DFT results

compound & space group & case & functional & remark & result & expt. \\
\hline
UN2 & I4_1/acd, tetragonal & pH: 7 & a Pourbaix diagram (r2SCAN, with tabulated energies of ions and oxides) & - & Gibbs free energy relative to the stable Pourbaix phases at 0 V and pH 7 1.34 eV per atom; fraction of non-O, non-H atoms dissolved or released as gas at pH 7 and 0 V 67 %; Pilling–Bedworth ratio for the O-containing solids formed at pH 7 and 0 V 1.1 & - \\
Li2PtBr6 & P-31m, trigonal & - & HSE06+D3 & - & formation energy from the elements -1.0 eV per atom & - \\
Na3Cr4O12 & C2 & - & r2SCAN+U & - & formation energy from the elements -1.9 eV per atom & - \\
Sr2ScO4 & I4/mmm, tetragonal & - & r²SCAN & - & magnetic moment per atom 0.1 μB/atom & - \\
ScUO4 & I4_1/amd, tetragonal & - & HSE06 & - & computed Eg^dir 2.65 eV & - \\
La2AgIn3 & P3m1, trigonal & - & r²SCAN & - & formation energy from the elements -0.6 eV per atom & - \\
Ba12Cl5F19 & P-62m, hexagonal & - & r²SCAN & - & computed band gap Eg 6.6 eV & - \\
AgMnBr4 & P2_1/c, monoclinic & - & r2SCAN+U+rVV10 & - & formation energy from the elements -0.8 eV per atom & - \\
OsBe3B2 & Imm2 & - & r²SCAN & - & formation energy from the elements -0.2 eV per atom & - \\
SmAgS2 & R-3m, rhombohedral & - & vdW-DF-cx & 4f moments left out & magnetic moment per atom 0.0 μB/atom & - \\
CaU2O6 & C2/c, monoclinic & - & r²SCAN & - & formation energy from the elements -3.6 eV per atom & - \\
NaSc2O4H & P-3m1, trigonal & - & HSE06 & - & computed Eg^dir 6.35 eV & - \\
SrNb2O6 & P6_3/m, hexagonal & - & r²SCAN & - & computed band gap Eg 4.3 eV & SrNb2O6 (P21/c): band gap 4.18 eV (powder, UV-vis diffuse reflectance absorption edge) \\
Na3BiZnS4 & R3m, rhombohedral & - & r²SCAN & - & magnetic moment per atom 0.0 μB/atom & - \\
KNaCr2O4 & R-3m, rhombohedral & - & r2SCAN+U & - & magnetic moment per atom 0.0 μB/atom & - \\
Mn3HF5 & Pmn2_1, orthorhombic & - & r2SCAN+U & - & formation energy from the elements -2.4 eV per atom & - \\
Nb6SbTe & Pm-3, cubic & - & r²SCAN & - & computed band gap Eg 0.0 eV & - \\
KLuO2 & P6_3/mmc, hexagonal & - & r²SCAN & - & mean atomic volume 15 Å³ per atom & - \\
MoCoBe & Cmcm, orthorhombic & - & r²SCAN & - & modulus of rigidity 116 GPa; Young's modulus E 296 GPa & - \\
Cs2SiSe3 & C2/m, monoclinic & - & PBE & - & magnetic moment per atom 0.0 μB/atom & - \\
TlY3Se5 & P21/m & - & r2SCAN+rVV10 & - & calculated density 5.24 g/cm³; energy relative to the most stable decomposition products 38 meV per atom; atomization energy per atom 5.11 eV per atom & - \\
Cs2Ta3I6Cl3 & R-3 & - & r²SCAN & - & ε∞ (r2SCAN) 3.91 & - \\
Pb2VO2F5 & P-1, triclinic & - & PBE & - & calculated density 6.44 g/cm³; energy relative to the most stable decomposition products 3 meV per atom; atomization energy per atom 4.74 eV per atom & - \\
CoWCl5 & Cmme, orthorhombic & - & r2SCAN+U & - & computed band gap Eg 3.1 eV & - \\
Li5Cr3O8 & P1 & - & r2SCAN+U & - & highest magnetic moment on any atom 2.32 μ_B; spontaneous magnetization 0.61 T & - \\
NaFePO5 & P1 & - & HSE06 & - & formation energy from the elements -1.9 eV per atom & - \\
Cs2ZnCoO4 & I-4, tetragonal & - & r²SCAN & - & mean atomic volume 18 Å³ per atom & - \\
FrKS3 & Cmc2_1, orthorhombic & - & r2SCAN+rVV10 & - & calculated density 3.85 g/cm³ & - \\
RbAuS & P21/m & - & HSE06 & - & computed Eg^dir 3.11 eV & - \\
Fe2OCl4 & P-1 & - & r2SCAN+U+rVV10 & - & calculated density 2.60 g/cm³ & - \\
ZrTi2Ru & P4/nmm, tetragonal & - & PBEsol & - & formation energy from the elements -0.4 eV per atom & - \\
LiBiO2 & Ibam, orthorhombic & - & r2SCAN+rVV10 & - & calculated density 7.22 g/cm³; energy relative to the most stable decomposition products 12 meV per atom; atomization energy per atom 4.09 eV per atom & - \\